Measurements on GeO2 (rutile, P42/mnm) find a band gap of 4.68 eV (10 K, optical absorption). hybrid DFT (HSE06) gives GeO2 (space group R3) a theoretical energy gap of 5.79 eV.
DFT (r2SCAN) gives rhombohedral Pt₅SbTh (space group R3̄m) a crystallographic density D_x of 16.92 g/cc, a cohesive energy of the solid of 6.07 eV per atom and a total DOS at the Fermi energy of 0.17 per eV per atom.
In the lab, I6Pb5S2 (C2/m) shows a volume of 35.26 Å³/atom (diffraction). r2SCAN+rVV10 gives monoclinic I₆Pb₅S₂ (space group C2/m) a cell volume per atom of 35.7 Å^3/atom.
r2SCAN+U predicts that tetragonal lithium nickelate (space group I4₁/a) has a net magnetic moment μ of 0.00 μ_B/atom.
Experimentally, Cu2HgI4 (I-42m) has a density of 6.116 g/cm³ (tetragonal (red)). Experimentally, Cu2HgI4 (I-42m) has a band gap of 1.96 eV (film, optical measurement). HSEsol gives beta-Cu2HgI4 (space group I-42m) a theoretical direct gap E_g^dir of 1.88 eV, a crystallographic density D_x of 6.17 g/cc and a formation energy with respect to competing phases of -4 meV atom⁻¹.
DFT (r2SCAN) gives VMnRhGa (space group I-4m2) a net magnetic moment μ of 0.40 μ_B/atom.
r2SCAN+rVV10 predicts that Zn2(OH)4·5H2O (space group P1) has a crystallographic density D_x of 2.40 g/cc, a formation energy with respect to competing phases of 28 meV atom⁻¹ and a cohesive energy of the solid of 3.60 eV per atom.
r2SCAN+rVV10 gives rhombohedral BaH₆Pt (space group R3̄) an E_form of -0.47 eV per atom.
DFT (r2SCAN) gives YbGa2 (space group Imma) an E_form of -0.64 eV per atom.
DFT (r2SCAN) predicts that orthorhombic BC₂ClSr (space group Ama2) has a crystallographic density D_x of 3.09 g/cc, a formation energy with respect to competing phases of -29 meV atom⁻¹ and a cohesive energy of the solid of 5.98 eV per atom.
DFT (r2SCAN) gives Zr6ZnGa3 (space group Amm2) a cell volume per atom of 19.9 Å^3/atom.
hybrid DFT (HSE06) predicts that orthorhombic lithium selenide (space group Pnma) has a net magnetic moment μ of 0.00 μ_B/atom.
DFT (PBE) predicts that tetragonal OsTa₃ (space group I4/mmm) has an E_form of -0.27 eV per atom.
r2SCAN+U predicts that monoclinic NbO₆V₃ (space group P2₁) has an E_form of -2.56 eV per atom.
DFT (r2SCAN) gives ZnRh2Se4 (space group Fd-3m) an E_form of -0.60 eV per atom.
r2SCAN+rVV10 gives monoclinic CsP₂Pd₂ (space group C2/m) a crystallographic density D_x of 5.56 g/cc, a formation energy with respect to competing phases of -7 meV atom⁻¹, a cohesive energy of the solid of 3.95 eV per atom and a total DOS at the Fermi energy of 0.26 per eV per atom.